DFT results

| compound | space group | system | method | remark | result | measured |
|---|---|---|---|---|---|---|
| BiNiO(BO3) | Pnma, orthorhombic | - | r2SCAN+U | - | calculated bandgap 3.27 eV | - |
| BaSrO2 | P63/mmc, hexagonal | - | the Wannier-Mott model (on r2SCAN's masses and permittivity) | - | Eb (Wannier-Mott) 0.392 eV; exciton Bohr radius (Wannier-Mott model) 4.7 Å | - |
| RbOH | Cmc21, orthorhombic | - | r2SCAN+D3 | - | ρ 3.70 g/cc; energy relative to competing phases -196 meV/atom | RbOH (P21/m): density = 3.203 g/cm³ (284 K) |
| Hg2AuSe2F | C2/m | - | r2SCAN+D4 | - | volume 25.0 Å³ per atom | - |
| BaVIr5P2 | P4/mmm, tetragonal | - | PBE | - | ρ 12.89 g/cc; energy relative to competing phases 97 meV/atom; crystal binding energy relative to isolated atoms 6.27 eV per atom; Fermi-level density of states 0.39 per eV per atom | - |
| Sr5TeS4 | R-3m, rhombohedral | - | r2SCAN | - | magnetization M 0.00 Bohr magnetons per atom | - |
| EuSO4 | I-42m, tetragonal | - | r2SCAN+U, with Eu²⁺ and U = 5 eV | - | band gap calculated using r²SCAN+U with explicit 4f electrons 3.74 eV | - |
| Ba2Sn3O7(OH)2 | P-1, triclinic | - | r2SCAN+rVV10 | - | magnetization M 0.00 Bohr magnetons per atom | - |
| Zr4NiAl3 | Amm2, orthorhombic | nonmagnetic calculation | r2SCAN | - | volume 19.0 Å³ per atom | - |
| C15 SrRh2 | - | - | PBE | - | magnetization M 0.00 Bohr magnetons per atom | - |
| Pb3ZrO8 | R-3, rhombohedral | - | r2SCAN | - | ρ 9.26 g/cc; energy relative to competing phases 76 meV/atom; crystal binding energy relative to isolated atoms 4.66 eV per atom | - |
| double perovskite Ba2MnReO6 | - | - | PBE | - | magnetization M 0.40 Bohr magnetons per atom | saturation moment per atom = 0.391 μB |
| RuVO5 | Imma | - | r2SCAN+U | - | formation enthalpy -1.66 eV per atom | - |
| LiCo2CrO4 | C2/c, monoclinic | - | r2SCAN+U | - | volume 9.2 Å³ per atom | - |
| As2O3 | Pc | - | r2SCAN+D4 | - | calculated bandgap 0.00 eV | As2O3 (phase not stated): band gap = 4.0 eV |
| Cs2Tl5SbF10 | P4mm, tetragonal | - | r2SCAN+rVV10 | - | volume 21.9 Å³ per atom | - |
| Ta4Co3Sn4 | P-43m, cubic | nonmagnetic calculation | r2SCAN | - | shear modulus G 80 GPa; tensile modulus 205 GPa | - |
| BaNb3Sn5 | P6/mmm, hexagonal | nonmagnetic calculation | r2SCAN | - | volume 25.2 Å³ per atom | - |
| ScIr2Ga | Fm-3m | - | PBE | - | volume 15.3 Å³ per atom | - |
| Lu2ThS4 | P2/m, monoclinic | - | r2SCAN | - | energy relative to competing phases 30 meV/atom; Fermi-level density of states 0.36 per eV per atom | - |
| Hg6Si2O7 | C2/m | - | r2SCAN | - | volume 17.1 Å³ per atom | volume = 16.74 Å³/atom (diffraction) |
| alpha-MnTe | P63/mmc | - | HSE06 | - | band gap narrowing due to parallel spin alignment (HSE06) 1.04 eV; FM-state bandgap (HSE06) 0.28 eV | - |
| Bi3O4Br | P4/mmm, tetragonal | - | r2SCAN+rVV10 | - | ρ 8.97 g/cc; energy relative to competing phases -6 meV/atom; crystal binding energy relative to isolated atoms 3.92 eV per atom | - |
| NiMn2MoO6 | R3, rhombohedral | - | r2SCAN+U | the magnetic order is undecided | maximum on-site magnetic moment 4.09 μ_B; net magnetization 0.85 T; magnetic energy difference ΔE = E_other − EFM (lowest-energy other order) -23 meV per magnetic atom | - |